{"formula": "rock-salt GeS", "case": "external pressure of 2 GPa", "xc": "PET-MAD-S 1.6 (machine-learned potential)", "average volume per atom [Å³/atom]": 19.2, "measured": "GeS (Pnma) at ambient pressure: volume 20.54 Å³/atom (diffraction)"}
{"formula": "InB5P6", "sg": "Cm", "xc": "DFT (PBE)", "average volume per atom [Å³/atom]": 13.8}